Calculated properties

Cd3Hg4STe6 (No. 8)
functional: DFT-PBEsol
volume per atom: 33 Å³/atom

LaTaN2O (No. 57)
functional: DFT-PBEsol
volume per atom: 13 Å³/atom

NiSi (No. 59)
functional: MACE-MPA-0 (machine-learned potential)
remark: doubtful: it relaxed to a cell whose proportions differ from the given one's by over 8%
volume per atom: 12 Å³/atom
measured: NiSi (Pnma): volume = 12.09 Å³/atom (diffraction)

SnPb3 (No. 122)
functional: MS2
volume per atom: 30 Å³/atom

Ba2UCoO6 (No. 225)
functional: DFT-HSE06
volume per atom: 15 Å³/atom

TaNiGa (P-6m2)
functional: DFT-PBEsol
volume per atom: 14 Å³/atom

YLuCl3F3 (No. 42)
functional: DFT-PBEsol
volume per atom: 26 Å³/atom

TiV5Mo2 (No. 139)
functional: PET-OMat-S (machine-learned potential)
volume per atom: 14 Å³/atom

Pb2CdS3 (No. 71)
functional: DFT-r2SCAN
volume per atom: 25 Å³/atom

In3Ga2P5 (Cm)
functional: SOGGA
volume per atom: 23 Å³/atom

SrCa2O3 (No. 164)
functional: DFT-HSE06
volume per atom: 15 Å³/atom

Ba2Zn4SiGe3O14 (Pm)
functional: MACE-MPA-0 (machine-learned potential)
volume per atom: 15 Å³/atom

Nb3In (No. 123)
functional: MACE-MPA-0 (machine-learned potential)
volume per atom: 19 Å³/atom
measured: Nb3In (Pm-3n): volume = 18.64 Å³/atom (diffraction)

La3TiBi5 (P63/mcm)
functional: PET-OMat-S (machine-learned potential)
volume per atom: 30 Å³/atom
measured: volume = 29.26 Å³/atom (293 K, diffraction)

Au3Zn8 (C2/m)
functional: PET-OMat-S (machine-learned potential)
volume per atom: 16 Å³/atom

Ca4GeTe4Se (No. 79)
functional: DFT-HSE06
volume per atom: 31 Å³/atom

MgInAsSe (R3m)
functional: DFT-HSE06
volume per atom: 28 Å³/atom

Sc2As (No. 129)
functional: DFT-r2SCAN
volume per atom: 20 Å³/atom

V2Co2RhPt (No. 6)
functional: DFT-r2SCAN
volume per atom: 12 Å³/atom

Sr3Co2O4Cl2 (No. 139)
functional: MACE-MPA-0 (machine-learned potential)
volume per atom: 17 Å³/atom

LaYAl2 (P4/mmm)
functional: DFT-r2SCAN
volume per atom: 26 Å³/atom

Mg2ZrTiO6 (No. 14)
functional: DFT-PBEsol
volume per atom: 11 Å³/atom

Mn3P (No. 82)
functional: DFT-r2SCAN
remark: doubtful
volume per atom: 13 Å³/atom
measured: volume = 12.13 Å³/atom (diffraction)

α″-Fe8N
functional: SevenNet-0 (machine-learned potential)
remark: doubtful: it relaxed to a cell whose proportions differ from the given one's by over 8%
volume per atom: 11 Å³/atom

HfZrMn3Ge4 (No. 42)
functional: MACE-MPA-0 (machine-learned potential)
volume per atom: 16 Å³/atom

Hg3Zn2SeTe4 (Imm2)
functional: DFT-HSE06
volume per atom: 31 Å³/atom

BaSr3Ir8Cu2Sb6 (No. 42)
functional: PET-OMat-S (machine-learned potential)
volume per atom: 22 Å³/atom

Al2Te3 (No. 109)
functional: DFT-HSE06
volume per atom: 36 Å³/atom

Pb4CdS5 (No. 87)
functional: PET-OMat-S (machine-learned potential)
volume per atom: 26 Å³/atom

LaScCuNi3 (No. 156)
functional: PET-OMat-S (machine-learned potential)
volume per atom: 17 Å³/atom

Ba2SrY3Ag3In3 (No. 44)
functional: DFT-PBEsol
volume per atom: 28 Å³/atom

MgLaAg2 (No. 194)
functional: DFT-PBEsol
volume per atom: 23 Å³/atom